KPu<sub>4</sub>Cl<sub>12</sub> (Im-3) | r2SCAN+rVV10 | saturation magnetisation μ_0M_s: 0.45 T | P(E<sub>F</sub>): 100 %
GdV6Sn6 (P6/mmm) | r2SCAN | saturation magnetisation μ_0M_s: 0.23 T | P(E<sub>F</sub>): 15 % [observed: saturation moment per atom 0.5385 μB (MgFe6Ge6-type hexagonal, single crystal, in a saturating field, 2 K, isothermal magnetisation)]
ordered Sr<sub>1.5</sub>Ca<sub>1.5</sub>Ga<sub>2</sub> (Amm2) | r2SCAN | saturation magnetisation μ_0M_s: 0.012 T | P(E<sub>F</sub>): 9 %
La<sub>3</sub>Fe<sub>2</sub>Ga<sub>3</sub> (C2/m) | r2SCAN | saturation magnetisation μ_0M_s: 0.22 T | P(E<sub>F</sub>): -9 %